Computed values

hexagonal ZnCdRb₂P₂ in P6̄m2 by PET-MAD-S 1.6+D3(BJ) (machine-learned potential) -> average volume per atom 28 Å³/atom
Hg3Cu in Pm-3m by r²SCAN+SOC -> average volume per atom 20 Å³/atom
cubic InCuAgSc in F4̄3m, -1% equibiaxial strain in (001) by PET-OMat-S (machine-learned potential) -> average volume per atom 18 Å³/atom
monoclinic Pt₂Mg₂Sr₂Si₃Ge in C2 by GGA-PBEsol -> average volume per atom 19 Å³/atom
monoclinic Ba₂GeTe₄ in P2₁/m by r²SCAN-L -> average volume per atom 38 Å³/atom
rhombohedral Sn₄STe₃ in R3̄m by SCAN -> average volume per atom 30 Å³/atom
chalcopyrite-type ZnGeP₂, -1.5% equibiaxial strain in (001) by AM05 -> average volume per atom 20 Å³/atom [experiment: unstrained ZnGeP2 (I-42d): volume = 20.05 Å³/atom (diffraction)]
trigonal PbKCsF₆ in P312 by r²SCAN+rVV10 -> average volume per atom 23 Å³/atom
trigonal Al₂Ir₂Ge in P3̄m1 by HISS -> average volume per atom 15 Å³/atom
Si2CSn in Fmm2, +3% biaxial strain in the (010) plane by HISS -> average volume per atom 19 Å³/atom
CaCuGa6 in P4/mmm by MACE-MPA-0 (machine-learned potential) -> average volume per atom 19 Å³/atom
Co2C in Pnnm, -1.2% uniaxial strain along [100] by r²SCAN -> average volume per atom 9 Å³/atom [experiment: unstrained Co2C (Pnnm): volume = 9.38 Å³/atom (diffraction)]
triclinic CuBaO₄ in P1̄ by GGA-PBEsol -> average volume per atom 14 Å³/atom
tetragonal Zn₄Hg₃S₇ in I4̄m2 by r²SCAN -> average volume per atom 22 Å³/atom
tetragonal InV₂ in I4/mmm, under uniaxial strain of +3% in the [001] direction by HISS -> average volume per atom 16 Å³/atom
Mg2LaHgP3 in P63/mmc, +2.4% uniaxial strain along [11-20] by GGA-PBEsol -> average volume per atom 24 Å³/atom
La2CaAl in P4mm by MACE-MPA-0 (machine-learned potential) -> average volume per atom 32 Å³/atom
rhombohedral B₂AsSb in R3m by WC -> average volume per atom 16 Å³/atom
tetragonal W₂TaN₃ in P4/mmm by MS1 -> average volume per atom 12 Å³/atom
tetragonal InZrSc₂ in P4/mmm, -2% equibiaxial strain in (001) by PET-OMAD-S (machine-learned potential) (remark: doubtful: it relaxed to a cell whose proportions differ from the given one's by over 8%) -> average volume per atom 22 Å³/atom
tetragonal Co₂GaSc in I4/mmm by GGA-PBEsol -> average volume per atom 13 Å³/atom
cubic Ga₅MgO₈ in F4̄3m by r²SCAN+D4 -> average volume per atom 11 Å³/atom
ZrTiTa2Si2 in P4mm by PET-OMat-S (machine-learned potential) -> average volume per atom 18 Å³/atom
tetragonal Al₃Rh₂Nb in P4/mmm by LDA -> average volume per atom 14 Å³/atom
hexagonal ZrS₂ in P6₃mc by LDA -> average volume per atom 21 Å³/atom
orthorhombic CoB in Pnma, +0.8% equibiaxial strain in (001) by r²SCAN+rVV10 -> average volume per atom 8 Å³/atom [experiment: unstrained CoB (Pnma): volume = 7.86 Å³/atom (diffraction)]
orthorhombic ZnCd₂Se₃ in Imm2 by r²SCAN -> average volume per atom 27 Å³/atom
kesterite SnZnAg₂S₄, 8 GPa by r²SCAN -> average volume per atom 21 Å³/atom
rhombohedral Sn₂PdBa in R3̄m by HSE -> average volume per atom 29 Å³/atom
monoclinic BiCdS₂I in C2/m by LDA -> average volume per atom 26 Å³/atom
tetragonal BiSc₄Sb₃Te₄ in I4mm by HISS -> average volume per atom 27 Å³/atom
rhombohedral NaKO₆At₂ in R3 by PET-MAD-S 1.6 (machine-learned potential) -> average volume per atom 17 Å³/atom